At the r²SCAN+rVV10 level, 2H-MoTe2 in P63/mmc, #194 (-1% uniaxial strain along [0001]) shows a lowest zone-center optical phonon frequency (negative if imaginary) of 25.55 cm-1, a Tr(κL)/3 at 300 K of 18.96 W/mK, a κ_lat ⊥ c at 300 K of 26.89 W/mK, a lattice thermal conductivity in the c direction at 300 K of 3.112 W/mK and an average lattice thermal conductivity of the isotopically pure crystal at 300 K of 20.36 W/mK. In experiments on unstrained MoTe2 (P63/mmc), the thermal conductivity is 2.5 W/(m K) (single crystal, along c, 300 K, TDTR) and the thermal conductivity is 19 W/(m K) (single crystal, in the basal plane, 300 K, beam-offset TDTR). At the DFT-r2SCAN level, tetragonal NaTe2Tl in P-4m2, #115 shows an atomic volume of 39.8 Å^3/atom. According to r²SCAN0, tetragonal As3Be4K in P4/mmm, #123 has a calculated E_gap of 1.93 eV. According to MACE-MPA-0 (machine-learned potential), orthorhombic Co2Ta3W in Fmm2, #42 (+1.5% biaxial strain in the (001) plane, other dimensions held) has a lowest zone-center optical phonon frequency (negative if imaginary) of 67.05 cm-1. At the SevenNet-0 (machine-learned potential) level, trigonal N2TaW in P31m, #157 (remark: doubtful: it relaxed to a cell whose proportions differ from the given one's by over 8%) shows an atomic volume of 11.2 Å^3/atom. At the DFT (LDA) level, rhombohedral Ga2Se3 in R-3c, #167 shows a density of states N(E) averaged over approximately EF ± 0.2 eV of 0.072 states/eV per atom. According to DFT-PBEsol, rhombohedral B2GaInN4 in R3m, #160 has a CBM effective mass of 0.31 m_0. At the PET-OMAD-S (machine-learned potential) level, monoclinic GaIn2N6Sc3 in P2/m, #10 shows a bulk modulus B of 192 GPa.